Calculated properties

Q: What does HSE06 hybrid DFT give for Ru2TiGe (P63/mmc)?
A: The volume is 14.9 Å³ per atom.

Q: What does r2SCAN meta-GGA give for TlBa2BiO6 (P21/c)?
A: The volume is 15.9 Å³ per atom.

Task: estimate the r2SCAN+rVV10 result for ordered Hg0.75Zn0.25Te (P-43m).
Answer: volume 33.0 Å³ per atom

Q: What does r2SCAN meta-GGA give for La3AsS3 (P213)?
A: The volume is 24.9 Å³ per atom.

In experiments on Zr (Im-3m), the volume is 23.72 Å³/atom (diffraction).
Task: estimate the r2SCAN meta-GGA result for Zr (C2221).
Answer: volume 23.4 Å³ per atom

Task: estimate the r2SCAN+rVV10 result for NbPo2 (P63/mmc) (ISPIN = 1).
Answer: volume 29.3 Å³ per atom

Q: What does r2SCANh give for BiRhTi4Sn14O40 (P1)?
A: The volume is 11.7 Å³ per atom.

Q: What does r2SCAN+rVV10 give for MgAl2GeAs4 (I-42m)?
A: The volume is 23.5 Å³ per atom.

Q: What does r2SCAN+rVV10 give for CdAsSe2Br (C2/m)?
A: The volume is 25.8 Å³ per atom.

Task: estimate the r2SCAN+rVV10 result for NaSiSe2 (P-1).
Answer: volume 26.0 Å³ per atom

Q: What does r2SCAN+rVV10 give for HgIn2(P2S6)2 (P2)?
A: The volume is 22.6 Å³ per atom.

Q: What does r2SCAN meta-GGA give for SrIrO4 (P21/c)?
A: The volume is 14.7 Å³ per atom.